DFT results

Formula  Space group  Case  Theory  Remark  Result  measured
Ru7B3  P63mc  (10-10) surface  DFT (r2SCAN)  -  ΔE_H2O* (r2SCAN) -0.77 eV; ΔE_NH3* (r2SCAN) -1.26 eV; E_ads(H2O) − E_ads(NH3) (r2SCAN) 0.488 eV  -
LiRh  Pm-3m  -  DFT (r2SCAN)  -  G 24 GPa; Young's modulus 68 GPa  -
Tl16Hg7WTe16  Cm  -  r2SCAN+rVV10  -  formation energy -0.2 eV per atom  -
NaLi2MnO4  Pmn21  element: Mn  PBEsol+U+V  -  average U value from linear response theory 6.55 eV; metal–ligand Hubbard ⟨V⟩ (LR) 1.71 eV; d-state share of the valence band edge calculated with PBEsol+U+V 21 %  -
L12 Pt3Sn  -  (2 1 1) face  r2SCAN+rVV10  -  surface energy per unit area 1.9 J/m²  -
Ag5Al4  Cmcm  -  DFT (r2SCAN)  -  G 37 GPa; Young's modulus 100 GPa  -
RbNdS2  R-3m  -  hybrid DFT (HSE06)  4f levels left out  calculated band gap 3.1 eV  -
NaGeSbO5  C2/c  -  hybrid DFT (HSE06)  -  volume per atom 12 Å^3/atom  volume = 12.40 Å³/atom (diffraction)
La2Si3O9  P63/m  -  PBEsol ΔSCF, scaled to measurement  -  predicted lowest Ce³⁺ 4f → 5d excitation energy 3.35 eV  -
Ti2NbO6  Cmmm  -  DFT (r2SCAN)  -  surface energy weighted by Wulff facet area fractions 0.94 J/m²; proportion of the equilibrium particle surface occupied by the dominant facet type 38 %; equilibrium crystal shape (ECS) flatness 1.557; particle sphericity from the Wulff construction 0.85; nanoparticle formation energy (size 5 nm) -3.049 eV per atom  -
LaCuO3  R-3c  -  r2SCAN+U  -  formation energy -2.3 eV per atom  -
aluminum monoxycarbide  R-3m  substitutional scandium on the aluminum site (Sc_Al)  r2SCAN, against HSE06's band edges  -  acceptor ionization energy ΔEA from the valence band edge 1.64 eV; energy separation between the deepest defect level and the nearest band edge 0.12 eV  -
Li4CuAgGe2  R-3m  (10-14) face  r2SCAN+rVV10  -  surface energy per unit area 0.9 J/m²  -
Hf4C3N  R-3m  (01-18) face  DFT (r2SCAN)  -  work function φ 3.2 eV  -
TaW7  Im-3m  -  DFT (r2SCAN)  -  G 149 GPa; Young's modulus 385 GPa  -
rhombohedral lanthanum orthoferrite  R-3c  -  r2SCAN+U  -  largest atom-resolved magnetic moment 3.92 μB; magnetization 0.00 T; E(lowest non-FM order) − E(FM) -252 meV per magnetic atom  LaFeO3 (Pnma): ordered moment = 4 μB (for Fe, 290 K, neutron powder diffraction); LaFeO3 (orthoferrite (perovskite), Pnma): saturation magnetisation = 0.00829 T (298 K, weak net moment of canted antiferromagnet)